DFT results

| crystal | space group | case | functional | remark | largest local spin magnetic moment μ_spin [μB] | expt. |
|---|---|---|---|---|---|---|
| inverse trirutile WV2O6 | - | -1.5% uniaxial strain along [100] | HSE06 | - | 1.625 | unstrained WV2O6 (P42/mnm): ordered moment 0.9 μB (for V, neutron powder diffraction) |
| PtNO2F6 | Cmmm | +1.6% uniaxial strain along [010], other dimensions held | HSE06+D3(BJ) | - | 0.573 | - |
| Ce2Se2BrCl | P-4m2 | - | LDA | - | 0.893 | - |
| CoTiCl6 (cobalt titanium chloride) | R-3 | - | SCAN | - | 2.561 | - |
| Sr2LuFeO6 (strontium lutetium iron oxide) | Fm-3m | - | PBEsol+U | - | 2.705 | - |
| Mn2P2O7 (dimanganese diphosphate) | P2_1/c | - | HSE06 | - | 4.247 | - |
| C4H12CuN2O4 | P2_1/c | at 1 GPa | DD-r2SCANH | - | 0.766 | - |
| Rb3CrTe4 | I-43m | -1.5% biaxial strain in the (001) plane | PBEsol+SOC | doubtful: the run may have ended in a false, metastable or unconverged electronic or spin state | 1.632 | - |